DFT (r2SCAN) predicts that a sheet of CuSnO2 (+2.4% biaxial strain in its plane) (remark: without LO-TO splitting) has a top optical phonon of 510 cm⁻¹.
MACE-MPA-0 (machine-learned potential) gives scandium(III) nitride (ScN) [Fm-3m] (cell parameters taken from InN) (remark: without LO-TO splitting) a top optical phonon of 180 cm⁻¹. In the lab, ScN (Fm-3m) shows a highest zone-centre phonon of 340.7 cm⁻¹ (film, spectroscopic ellipsometry).
DFT-PBEsol predicts that TlInS2-II [R-3m] (+6.75% shear strain between [0001] and [11-20]) (remark: without LO-TO splitting) has a top optical phonon of 274 cm⁻¹.
PET-MAD-S 1.6 (machine-learned potential) predicts that Rb₂Na₂Se₃S₃ [Cm] (remark: without LO-TO splitting) has a top optical phonon of 430 cm⁻¹.
DFT-PBEsol gives Cs2O6IBr [Cm] (-3% biaxial strain in the (001) plane, other dimensions held) (remark: without LO-TO splitting) a top optical phonon of 784 cm⁻¹.
DFT-PBEsol predicts that MgZnO₂ [R-3m] (remark: without LO-TO splitting) has a top optical phonon of 535 cm⁻¹.
PET-OMat-S (machine-learned potential) predicts that V₂TaNbC₄ [C2/m] (remark: without LO-TO splitting) has a top optical phonon of 673 cm⁻¹.
PBE+D3(BJ) gives β-copper monochloride (under uniaxial strain of +2% in the [1-100] direction, other dimensions fixed) (remark: without LO-TO splitting) a top optical phonon of 259 cm⁻¹. Measurements on unstrained CuCl (F-43m) find a highest zone-centre phonon of 166 cm⁻¹ (4.2 K, inelastic neutron scattering).
PET-MAD-S 1.6 (machine-learned potential) predicts that diamond (carbon) (biaxial ε_∥ = +1.2%, (001) plane) (remark: without LO-TO splitting) has a top optical phonon of 1252 cm⁻¹. In the lab, unstrained C (diamond, Fd-3m) shows a highest zone-centre phonon of 1332 cm⁻¹ (single crystal, T2g, Raman).
MACE-MPA-0 (machine-learned potential) gives Na2Nb2O3Te3 [R3m] (remark: without LO-TO splitting) a top optical phonon of 390 cm⁻¹.
EAM (force field) gives Fe3Pb2 [R-3m] (remark: without LO-TO splitting) a top optical phonon of 241 cm⁻¹.
PET-OMat-S (machine-learned potential) predicts that In₂GaSb₃ [Imm2] (remark: without LO-TO splitting) has a top optical phonon of 191 cm⁻¹.
MACE-MPA-0 (machine-learned potential) gives Zr₃MoN₂ [Imm2] (remark: without LO-TO splitting) a top optical phonon of 471 cm⁻¹.
PET-OMAD-S (machine-learned potential) gives Ga₃AlAs₄ [Pmm2] (biaxial ε_∥ = -1%, (100) plane) (remark: without LO-TO splitting) a top optical phonon of 360 cm⁻¹.
EAM (force field) predicts that L10 NiFe [P4/mmm] (remark: without LO-TO splitting) has a top optical phonon of 297 cm⁻¹.
DFT-PBE predicts that InAlO₃ [R3c] (biaxial ε_∥ = +2.25%, (0001) plane) (remark: without LO-TO splitting) has a top optical phonon of 626 cm⁻¹.